DFT results

[HSE06 hybrid DFT] BaAuCu2 (R-3m): Debye temperature from elastic wave velocities = 157.8 K
[MACE-MPA-0 (machine-learned potential)] MnAl2Ge (P63/mmc): E_form = -0.17 eV atom⁻¹
[r2SCAN meta-GGA] TaW3Cu2 (Cmmm), under uniaxial strain of +3% in the [010] direction: electronic DOS in a window of about ±0.2 eV centered on the Fermi energy = 0.694 states/eV per atom, energy relative to the unstrained structure = 11.03 meV atom⁻¹, σ (uniaxial, tension positive) = 8.036 GPa
[r2SCAN meta-GGA] Cs2RbRhO6 (Fm-3m), -1% (001) biaxial strain (remark: doubtful: the average over energy may be far from the value at the Fermi level itself, and can even change the other way): electronic DOS in a window of about ±0.2 eV centered on the Fermi energy = 1.202 states/eV per atom
[GW (G0W0 from PBE)] La2ScAlO6 (R-3): theoretical bandgap energy = 7.28 eV
[r2SCAN meta-GGA] NaCu2VSe4 (P-42m) (remark: doubtful): electron effective mass m* = 2.69 m0
[optB88-vdW] cubic SrTiO3 (Pm-3m), -2.4% (111) biaxial strain: mean atomic volume = 11.8 Å³/atom [lab value: unstrained SrTiO3 (Pm-3m): volume = 11.85 Å³/atom (diffraction)]
[r2SCAN meta-GGA] ideal β-cristobalite SiO2, ε = +4.5% along [111], all other strain components zero: avg. NN distance r_NN = 1.625 angstrom, minimum distance from O to its nearest neighbors = 1.621 angstrom, first-shell O bond distance (max.) = 1.646 angstrom
[rev-vdW-DF2] Zr3PtS6Se2 (P3m1): theoretical lowest direct bandgap = 0.971 eV
[SevenNet-l3i5 (machine-learned potential)] TiCo4Pt (F-43m), -1% (111) biaxial strain: mean atomic volume = 12.3 Å³/atom
[r2SCAN meta-GGA] LaYAl2O6 (P-3m1): mean atomic volume = 12.6 Å³/atom
[HSE06 hybrid DFT] NbTa5Mo6 (Immm), at a pressure of 3 GPa: theoretical bandgap energy = 0.00 eV
[HSE06 hybrid DFT] K3Tl3H4F2 (C2), with the lattice vectors of Cs3K3H4F2 (remark: doubtful): orientationally averaged effective hole mass (harmonic average) = 0.653 m0
[BEEF-vdW] FeAuBi4 (P2/m): electronic DOS in a window of about ±0.2 eV centered on the Fermi energy = 0.652 states/eV per atom, spin polarization near the Fermi level = -22.66 %, maximum site-projected spin moment = 2.053 Bohr magnetons
[HSE06 hybrid DFT] BiAs2InSe2Te4 (Pm), +1.5% (001) biaxial strain: theoretical bandgap energy = 0.49 eV
[AM05] FeCoB2 (Pmc21) (remark: doubtful: the average over energy may be far from the value at the Fermi level itself, and can even change the other way): electronic DOS in a window of about ±0.2 eV centered on the Fermi energy = 0.603 states/eV per atom